At the PBE level, TaCrS4 (P-6m2, hexagonal) (under biaxial strain of +4.5% in the (0001) plane) shows an average DOS within approximately ±0.2 eV of the Fermi level of 0.592 states/eV per atom.
According to MACE-MPA-0+D3(BJ) (machine-learned potential), AsTaO4 (Cmmm, orthorhombic) (initial space group Cmmm) has a volume of 12.3 Å3/atom.
At the HSE06 level, Cu3TeS3Cl (R3m, rhombohedral) (applied [1-100]–[11-20] shear of +4.5%) shows a computed energy gap of 1.64 eV.
According to PBEsol, TiLaSO6 (P312, trigonal) has an average DOS within approximately ±0.2 eV of the Fermi level of 0.440 states/eV per atom.
At the HSE06@PBE level, Rh2CaO4 (Fd-3m, cubic) (uniaxially strained by +4.5% along [111], zero transverse strain) shows a computed smallest valence-to-conduction band gap at the same k-point of 2.849 eV.
According to MACE-MPA-0 (machine-learned potential), InNi2Sb (Fm-3m, cubic) has an E_form of 0.03 eV atom⁻¹.
At the MACE-MPA-0 (machine-learned potential) level, TaHf2C3 (C2/m, monoclinic) shows an E_rel (reference: C2/m ordering, 50% unlike pairs) of -3.959 meV atom⁻¹.
According to PBEsol, CuPt-type GaInAs2 (under biaxial strain of -1% in the (0001) plane) (remark: without LO-TO splitting) has a top zone-centre optical mode of 248 cm^-1.
At the PBEsol level, Sr2TiNbO6 (P4/mmm) (-1.6% biaxial strain in the (110) plane) shows an ε_zz (z normal to the (110) plane) of 0.930 %.
According to PBE, NiYC2 (Amm2, orthorhombic) (in the LaNiC2 lattice) has an average DOS within approximately ±0.2 eV of the Fermi level of 0.337 states/eV per atom and a ⟨v_F⟩ of 3.723 10⁵ m/s.
According to PBE, Cs2O (R-3m, rhombohedral) (under biaxial strain of -1% in the (0001) plane) has a volume of 38.7 Å3/atom. In the lab, unstrained Cs2O (R-3m) shows a volume of 33.10 Å³/atom (diffraction).
At the WC level, Pt3PdSi2 (Amm2) (-1% biaxial strain in the (010) plane) shows an average DOS within approximately ±0.4 eV of the Fermi level of 0.181 states/eV per atom.
At the LDA (VWN) level, SiSn (P3m1, trigonal) shows an average DOS within approximately ±0.2 eV of the Fermi level of 0.180 states/eV per atom.
According to Stillinger-Weber (force field), a sheet of WSeTe (isotropic in-plane strain of +1.2%) has an E_strained − E_unstrained of 3.859 meV atom⁻¹ and a mean in-plane 2D stress (positive = tensile) of 1.473 N/m.
At the r²SCAN level, Zn3HgS4 (Pm, monoclinic) shows a volume of 21.0 Å3/atom.
According to PBEsol, NiMnP2 (P-3m1, trigonal) (remark: doubtful) has a ⟨v_F⟩ of 4.050 10⁵ m/s.
According to PBE, MoTiLi2O6 (R3, rhombohedral) (in the Li2HfMoO6 lattice) has a mean nearest-neighbour (NN) spacing of 1.880 Å and an avg. NN distance at the Ti site (6 neighbors) of 2.044 Å.
According to PBEsol, MnPb2S3 (C2/m, monoclinic) has an a of 6.834 Å, a lattice constant b of 3.925 Å, a c-axis lattice parameter of 9.930 Å, a calculated density of 7.051 g cm⁻³, a mean nearest-neighbour (NN) spacing of 2.750 Å and a cell angle beta (conventional cell) of 90.09 degrees.
At the r2SCAN+D3(BJ) level, PtSnS4 (P3m1, trigonal) shows a computed energy gap of 1.17 eV.
According to MACE-MPA-0 (machine-learned potential), Ir2TiTa (P4/mmm, tetragonal) has a lowest zone-centre optic mode frequency (negative when imaginary) of 66.16 cm^-1.
At the PBE level, Co (Fm-3m) shows a magnetic moment of 1.66 μB/atom. Experimentally, it has a saturation moment per atom of 1.75 μB (fcc).
At the PBE+D3(BJ) level, InGe2TaTe8 (Cm) (+0.75% uniaxial strain along [010]) shows a maximum first-shell bond length around indium of 2.990 Å and an average lateral strain of -0.205 %.
At the PET-MAD-S 1.6 (machine-learned potential) level, Mo2WTaN4 (Pmm2, orthorhombic) (remark: without LO-TO splitting) shows a top zone-centre optical mode of 591 cm^-1.
At the PET-MAD-S 1.6 (machine-learned potential) level, Sn (Ia-3, cubic) (+2% [001] uniaxial strain) shows a volume of 32.5 Å3/atom. As measured, unstrained Sn (I41/amd) has a volume of 27.05 Å³/atom (diffraction).
According to vdW-DF, SrAs2O6 (P-31m) has a computed energy gap of 2.52 eV.
According to PBE, Zn4Te3Se (P-43m, cubic) has a m_e* of 0.09 m_e.
According to PET-MAD-S 1.6 (machine-learned potential), Sn5SSe2Te2 (Imm2, orthorhombic) (remark: without LO-TO splitting) has a top zone-centre optical mode of 184 cm^-1.
According to PBE, MgSiN2 (R3m, rhombohedral) (under biaxial strain of -3% in the (0001) plane) has a volume of 10.5 Å3/atom.
According to LDA, InSc2N3 (C2/m, monoclinic) has an E_form of -1.52 eV atom⁻¹.
At the PBE+D3(BJ) level, ZnMgTe2 (P3m1, trigonal) shows a computed energy gap of 1.59 eV.
At the PBEsol level, Al10MoW (P312, trigonal) (under biaxial strain of +1% in the (0001) plane) shows a volume of 15.4 Å3/atom.
At the PBE level, Al2Cu2Co (R3m, rhombohedral) (under biaxial strain of +2% in the (0001) plane) shows an average DOS within approximately ±0.2 eV of the Fermi level of 0.660 states/eV per atom, a spin polarization ratio near the Fermi energy of -34.77 %, a maximum local spin moment of 1.019 μ_B, an E_strained − E_unstrained of 6.635 meV atom⁻¹ and a mean biaxial stress (tension positive) of 4.002 GPa.